{"formula": "Cu2GaBS4", "sg": "I-4, no. 82", "xc": "r²SCANh", "calculated direct band gap [eV]": 2.91, "calculated band gap including spin-orbit coupling [eV]": 2.91, "density ρ [g/cm3]": 4.29, "formation energy with respect to competing phases [meV/atom]": 9}
{"formula": "Rb2Sn2O3", "sg": "R-3m, no. 166", "xc": "HSE06 hybrid DFT", "calculated direct band gap [eV]": 1.79, "density ρ [g/cm3]": 4.57, "formation energy with respect to competing phases [meV/atom]": -57}
{"formula": "perovskite NdRhO3", "sg": "Pnma", "xc": "HSE06 hybrid DFT", "remark": "4f levels left out", "calculated direct band gap [eV]": 2.29}
{"formula": "Li6V2O7", "sg": "P-1, no. 2", "xc": "HSE06 hybrid DFT", "calculated direct band gap [eV]": 3.09}
{"formula": "CuZn2GaS4", "sg": "I-4", "xc": "HSE06 hybrid DFT", "calculated direct band gap [eV]": 2.46, "calculated band gap including spin-orbit coupling [eV]": 2.46, "density ρ [g/cm3]": 4.19, "formation energy with respect to competing phases [meV/atom]": 5}
{"formula": "MoTeS", "sg": "P-3m1, no. 164", "xc": "HSE06 hybrid DFT", "calculated direct band gap [eV]": 1.76}
{"formula": "K2HgGeSe4", "sg": "I-42m, no. 121", "xc": "HSEsol", "calculated direct band gap [eV]": 2.50, "calculated band gap including spin-orbit coupling [eV]": 2.27, "density ρ [g/cm3]": 5.13, "formation energy with respect to competing phases [meV/atom]": -7}
{"formula": "HoFeO3", "sg": "Pnma, no. 62", "xc": "HSE06 hybrid DFT", "remark": "4f levels left out", "calculated direct band gap [eV]": 3.64, "calculated band gap including spin-orbit coupling [eV]": 3.63, "experimental value": "optical gap = 2.07 eV (taking the gap as direct, at room temperature, from a Tauc plot of absorbance, on a polycrystal), band gap = 2.07 eV (orthorhombic GdFeO3-type perovskite, powder, 300 K, UV-Vis-NIR absorption)"}
{"formula": "Mg3Ga4O9", "sg": "P-1, no. 2", "xc": "HSE06 hybrid DFT", "calculated direct band gap [eV]": 4.13, "density ρ [g/cm3]": 4.17, "formation energy with respect to competing phases [meV/atom]": 125}
{"formula": "Ca2Ga2SiO6(OH)2", "sg": "I-42m, no. 121", "xc": "HSE06 hybrid DFT", "calculated direct band gap [eV]": 5.57}
{"formula": "CaHf(BO3)2", "sg": "R-3", "xc": "HSE06 hybrid DFT", "calculated direct band gap [eV]": 6.97, "calculated band gap including spin-orbit coupling [eV]": 6.96, "density ρ [g/cm3]": 4.93, "formation energy with respect to competing phases [meV/atom]": -2}
{"formula": "ordered Cd0.8Zn0.2O", "sg": "R3m, no. 160", "xc": "HSE06 hybrid DFT", "calculated direct band gap [eV]": 1.10, "density ρ [g/cm3]": 6.41, "formation energy with respect to competing phases [meV/atom]": 60, "experimental value": "Cd0.8Zn0.2O (alloy, Fm-3m): optical gap = 2.52 eV (film, Optical gap)"}
{"formula": "chalcopyrite MgSnP2", "xc": "HSE06 hybrid DFT", "calculated direct band gap [eV]": 2.10, "calculated band gap including spin-orbit coupling [eV]": 2.09}
{"formula": "HgCd2O3", "sg": "C2/m", "xc": "HSE06 hybrid DFT", "calculated direct band gap [eV]": 1.56}
{"formula": "Li6WN4", "sg": "P4_2/nmc, no. 137", "xc": "HSE06+D3", "calculated direct band gap [eV]": 4.52, "density ρ [g/cm3]": 4.62, "formation energy with respect to competing phases [meV/atom]": -244}
{"formula": "Rb2Na3InO4", "sg": "Pnnm", "xc": "HSE06+D3", "calculated direct band gap [eV]": 3.70, "density ρ [g/cm3]": 4.19, "formation energy with respect to competing phases [meV/atom]": -23}
{"formula": "Al4GeSb2Te", "sg": "I-42m, no. 121", "xc": "HSE06 hybrid DFT", "calculated direct band gap [eV]": 1.58}
{"formula": "CrF3", "sg": "R-3c, no. 167", "xc": "HSE06 hybrid DFT", "calculated direct band gap [eV]": 5.31}
{"formula": "ordered CdTe0.5Se0.5", "sg": "P-4m2, no. 115", "xc": "HSE06 hybrid DFT", "calculated direct band gap [eV]": 1.36, "calculated band gap including spin-orbit coupling [eV]": 1.11}
{"formula": "Ca10(PO4)6Se", "sg": "P-3, no. 147", "xc": "r2SCAN meta-GGA", "calculated direct band gap [eV]": 4.19}
{"formula": "KPbPS4", "sg": "Pnma, no. 62", "xc": "HSE06 hybrid DFT", "calculated direct band gap [eV]": 3.28}
{"formula": "MgMo2O6", "sg": "P2_1/c, no. 14", "xc": "HSE06 hybrid DFT", "calculated direct band gap [eV]": 1.07, "calculated band gap including spin-orbit coupling [eV]": 1.05, "density ρ [g/cm3]": 5.20}
{"formula": "ZnInPS", "sg": "R3m", "xc": "HSE06+D3", "calculated direct band gap [eV]": 1.77, "density ρ [g/cm3]": 4.54, "formation energy with respect to competing phases [meV/atom]": 68}
{"formula": "MgAl2GeN4", "sg": "Pmn2_1, no. 31", "xc": "HSE06 hybrid DFT", "calculated direct band gap [eV]": 4.88, "calculated band gap including spin-orbit coupling [eV]": 4.88}
{"formula": "BaCdAsF", "sg": "P4/nmm, no. 129", "xc": "HSE06 hybrid DFT", "calculated direct band gap [eV]": 1.65}
{"formula": "NaBa2ReO6", "sg": "I4/m", "xc": "HSE06 hybrid DFT", "calculated direct band gap [eV]": 3.39}
{"formula": "NaSrAs", "sg": "P-62m", "xc": "HSE06 hybrid DFT", "calculated direct band gap [eV]": 1.61}
{"formula": "Ba4Hf3O10", "sg": "I4/mmm, no. 139", "xc": "HSE06 hybrid DFT", "calculated direct band gap [eV]": 5.31, "calculated band gap including spin-orbit coupling [eV]": 5.16}
{"formula": "Cd2Mn3O8", "sg": "C2/m, no. 12", "xc": "HSE06 hybrid DFT", "calculated direct band gap [eV]": 3.28}
{"formula": "ordered AgIn0.5Al0.5Se2", "sg": "I-4, no. 82", "xc": "HSE06 hybrid DFT", "calculated direct band gap [eV]": 1.58}
{"formula": "Al2CS", "sg": "P-3m1, no. 164", "xc": "HSE06 hybrid DFT", "calculated direct band gap [eV]": 4.07}
{"formula": "AgZn3GaS5", "sg": "P1, no. 1", "xc": "HSE06 hybrid DFT", "calculated direct band gap [eV]": 2.80, "density ρ [g/cm3]": 4.28, "formation energy with respect to competing phases [meV/atom]": 12}